| formula | symmetry | system | method | remark | result | measured |
|---|---|---|---|---|---|---|
| Y₃As₂Bi | P3̄m1 | (0001) biaxial strain, ε = +0.8% | PBEsol | - | volume 26.0 Å³/atom | - |
| Au₂AgNa₃C₆ | C2/m | - | r2SCAN | - | mean distance from Ag to its 2 nearest neighbours 2.037 Å; mean distance from Au to its 2 nearest neighbours 1.983 Å | - |
| Ga₄NAs₂Bi | I4̄2m | - | HSE06 | - | calculated band gap 0.37 eV | - |
| Al₄CuCoIr₂ | C222 | - | r2SCAN | - | lowest optical phonon at the zone centre (negative if imaginary) -549.2 cm⁻¹ | - |
| Be₄Hg₂S₃Se₃ | P3m1 | - | GW (G0W0 from r2SCAN) | - | calculated band gap 2.14 eV | - |
| Mo4ZnGaC2 | P-6m2 | - | r2SCAN | - | formation energy -0.10 eV/atom | - |
| NbHfCN | I4₁md | - | HISS | - | density of states within about 0.2 eV of the Fermi level 0.217 states/eV per atom | - |
| Zn₃Cd₂S₃Te₂ | R3m | - | PBEsol | - | lowest optical phonon at the zone centre (negative if imaginary) 24.39 cm⁻¹ | - |
| TaSiGe | P4/nmm | - | PBEsol | - | density of states within about 0.2 eV of the Fermi level 0.412 states/eV per atom; shear modulus (Hill average) 115.6 GPa; Young's modulus (Hill average) 283.2 GPa; elastic constant C11 249.2 GPa; elastic constant C12 119.9 GPa; elastic constant C13 120.5 GPa | - |
| Sc5Cr | Cmmm | - | LDA | not the ground state | density of states within about 0.2 eV of the Fermi level 1.626 states/eV per atom; spin polarisation near the Fermi level -16.50 %; largest spin moment on one atom 3.211 μB | - |
| Al₂P | P3̄m1 | - | MS0 | - | volume 16.7 Å³/atom | - |
| ordered RuGe₀.₂₅Si₀.₇₅ | R3 | at 8 GPa | HSE06 | - | calculated band gap 0.71 eV | - |
| BiTaNa₂O₆ | R3 | - | MACE-MPA-0 (machine-learned potential) | - | bulk modulus 114 GPa | - |
| Ag₂SrTe₂ | P3̄m1 | - | PET-OMAD-S (machine-learned potential) | without LO-TO splitting | highest zone-center phonon 131 cm-1 | - |
| PbInTi₆ | Pm3̄ | - | r2SCAN | - | density of states within about 0.2 eV of the Fermi level 1.504 states/eV per atom; shear modulus (Hill average) 45.42 GPa; Young's modulus (Hill average) 120.5 GPa; elastic constant C11 211.4 GPa; elastic constant C12 68.03 GPa; elastic constant C44 33.17 GPa | - |
| BaPb2F6 | Immm | at 2.5 GPa | PBEsol | without LO-TO splitting | highest zone-center phonon 325 cm-1 | - |
| ordered Na₀.₅K₁.₅S | P4̄m2 | - | r2SCAN | - | electron effective mass 0.36 m_e | - |
| cubic perovskite BaNbO3 | Pm-3m | - | PBEsol | - | density of states within about 0.2 eV of the Fermi level 0.243 states/eV per atom | - |
| B19 MoRh | Pmma | - | PBEsol+SOC | - | formation energy -0.22 eV/atom | - |
| K₂CsAs | Fm3̄m | - | PBEsol+D3 | - | volume 33.7 Å³/atom | - |
| InNaSe₂ | P3̄m1 | - | PBEsol | - | volume 23.9 Å³/atom | InNaSe2 (R-3m): volume 23.79 Å³/atom (diffraction) |
| MnSrGe | P4/nmm | - | AM05 | - | magnetic moment 0.73 μB/atom | - |
| Zn₃STe₂ | Cc | - | r2SCAN+D4 | - | electron effective mass 0.14 m_e | - |
| ZnPb₃STe₃ | R3m | constrained to the Hg₃ZnSTe₃ lattice | TPSS | - | density of states within about 0.2 eV of the Fermi level 0.195 states/eV per atom | - |
| Al₂GaScN₄ | P4̄2m | - | TASK | - | hole mass (harmonic mean over directions) 2.266 m_e | - |
| Ga2AlPSb2 | P3m1 | - | PET-OMat-S (machine-learned potential) | - | elastic constant C44 26.77 GPa; Poisson's ratio (Hill average) 0.255; Vickers hardness (empirical estimate) 4.563 GPa; longitudinal speed of sound in a polycrystal 4.515 km/s; transverse speed of sound in a polycrystal 2.588 km/s; elastic Debye temperature 285.1 K | - |
| BiBa₂K₂Sb | P4̄m2 | (100) in-plane biaxial strain of -2.25%, no out-of-plane cell relaxation | r2SCAN | without LO-TO splitting | highest zone-center phonon 134 cm-1 | - |
| Zn2SnSiO6 | R3 | - | HSE06 | - | volume 10.2 Å³/atom | - |
| Sn₂NbSr₃O₉ | P3̄m1 | constrained to the Ba₃NbSn₂O₉ lattice | HSE06 | without LO-TO splitting | highest zone-center phonon 720 cm-1 | - |
| InTaF₆ | Fm3̄m | - | r2SCAN+SOC | - | formation energy -3.10 eV/atom | - |
| AgAu₂W | P4/mmm | - | HSE06 | - | formation energy 0.29 eV/atom | - |
| VWB4 | Immm | - | PET-OMat-S (machine-learned potential) | - | lowest optical phonon at the zone centre (negative if imaginary) 158.2 cm⁻¹ | - |